Simulation summary

formula, symmetry, theory, result, experiment
SiI2, P63/m, r2SCAN meta-GGA, r2SCAN-calculated ε_inf 3.29, -
Fe2NiGa inverse Heusler alloy, -, r2SCAN meta-GGA, site magnetic moment (max.) 2.86 μ_B; net magnetization 1.32 T; absolute value of the spin polarization at E_F 11 %; ferromagnetic stabilization energy relative to the lowest competing magnetic order 101 meV per magnetic atom, "saturation moment per atom 1.222 μB (inverse Heusler, Hg2CuTi type, SQUID magnetometry)"
Cd4Ta3SbO14, Pmma, r2SCAN meta-GGA, theoretical density 7.97 g/cm3; cohesive energy (E_coh) 5.47 eV atom⁻¹, -
NaZn5V5O17(SO4), P1, r2SCANh, volume per atom 12.7 Å³/atom, -
Ta3Ga2B4, Immm, r2SCAN meta-GGA, volume per atom 11.3 Å³/atom, -
CdAl3SnAs5, P1, r2SCAN+rVV10, bulk modulus B 69 GPa, -
Tl2LaSb4O12Cl, R-3, r2SCAN+rVV10, theoretical density 6.41 g/cm3; cohesive energy (E_coh) 4.60 eV atom⁻¹, -
KSb, P3221, HSE06+D3, calculated energy band gap 1.40 eV, KSb (P21/c): band gap 0.9 eV